Simulation summary

DFT (PBEsol) gives Al1 O3 V1 in R-3 a length of lattice vector a of 4.842 Å, a c-axis length of 13.64 Å, a density ρ of 4.531 g cm⁻³, a nearest-neighbor distance averaged over all atoms of 1.881 Å and a shortest interatomic distance of 1.856 Å.
DFT (PBE) gives TaNbN2 in P-6m2 a length of lattice vector a of 2.976 Å, a c-axis length of 5.600 Å, a density ρ of 11.67 g cm⁻³, a nearest-neighbor distance averaged over all atoms of 2.214 Å and a shortest interatomic distance of 2.212 Å.
DFT (PBEsol) gives palladium on the platinum site (next to 4 Ge, 4 Pt and 2 Si) in Ge3 Ni1 Pt3 Si1 in Pm (dopant: Pd, 16.7%) a length of lattice vector a of 5.547 Å, a lattice parameter b of 3.611 Å, a c-axis length of 6.027 Å, an average of the 10 shortest interatomic distances from the doping site of 2.700 Å and a change in cell volume per atom of -0.289 %.
r2SCAN meta-GGA gives Mg1 Se6 Zn5 in Pmm2 a length of lattice vector a of 4.037 Å, a lattice parameter b of 12.13 Å and a c-axis length of 5.712 Å.
r2SCAN meta-GGA predicts that Br3 Ca1 Cs1 in P6_3/mmc has a length of lattice vector a of 7.848 Å and a c-axis length of 7.121 Å.
DFT (PBEsol) predicts that P substituting for Si (site 3 of 5) in SnSi5 in P-3m1 (2.5% P) has a length of lattice vector a of 3.949 Å, a c-axis length of 19.57 Å, an average of the 4 shortest interatomic distances from the doping site of 2.379 Å and a change in cell volume per atom of -0.257 %.
DFT (PBEsol) gives Co1 Fe1 Ni1 in P3m1 a length of lattice vector a of 2.461 Å, a c-axis length of 6.100 Å, a density ρ of 9.006 g cm⁻³, a nearest-neighbor distance averaged over all atoms of 2.461 Å and a shortest interatomic distance of 2.461 Å.
r2SCAN meta-GGA gives Pt in Fm-3m a length of lattice vector a of 3.944 Å. When it is measured, a = 3.924 Å (fcc).
DFT (PBE) predicts that copper on the nickel site in Fe1 Ge1 Ir2 Ni4 in Pmmm (ε_biaxial = -0.5%, strain plane (100) in the ordered-cell basis, Cu doping level 25%) has a length of lattice vector a of 3.743 Å, a lattice parameter b of 5.112 Å, a c-axis length of 5.192 Å, an average of the 12 shortest interatomic distances from the doping site of 2.606 Å and a change in cell volume per atom of 0.621 %.
PBE+D3(BJ) gives antimony on the selenium site (next to 3 Pt) in Pt1 S4 Se2 Sn2 in P3m1 (dopant: Sb, 12.5%) a length of lattice vector a of 3.733 Å, a c-axis length of 16.14 Å, an average of the 3 shortest interatomic distances from the doping site of 2.632 Å and a change in cell volume per atom of -0.445 %.
DFT (PBE) gives P substituting for Se in Zn3SSeTe in P3m1 (1 in 4) a length of lattice vector a of 4.053 Å, a c-axis length of 10.13 Å, an average of the 4 shortest interatomic distances from the doping site of 2.312 Å and a change in cell volume per atom of -1.289 %.
DFT (PBEsol) gives Ge substituting for Al in TiCuAl4 in I4/mmm (1 in 16) a length of lattice vector a of 6.295 Å, a c-axis length of 5.499 Å, an average of the 6 shortest interatomic distances from the doping site of 2.655 Å and a change in cell volume per atom of -0.705 %.
DFT (PBEsol) gives tin on the lithium site in Li1 Mn1 Pd2 in Fm-3m (1 of 8 replaced) a length of lattice vector a of 6.056 Å, an average of the 8 shortest interatomic distances from the doping site of 2.682 Å and a change in cell volume per atom of 2.106 %.
DFT (PBEsol) gives In1 N5 Sc4 in C2/m a length of lattice vector a of 10.54 Å, a lattice parameter b of 3.193 Å and a c-axis length of 7.790 Å.
DFT (PBE) gives an ultrathin sheet of Mo1 S6 W2 a length of lattice vector a of 3.186 Å, a lattice parameter b of 16.55 Å and a thickness between the outermost atoms of 3.142 Å.
PBE+D3(BJ) gives Cl substituting for Se (site 2 of 2) in In4TeSe2S in P3m1 (1 in 8) a length of lattice vector a of 4.080 Å, a c-axis length of 16.82 Å, an average of the 3 shortest interatomic distances from the doping site of 2.742 Å and a change in cell volume per atom of -0.015 %.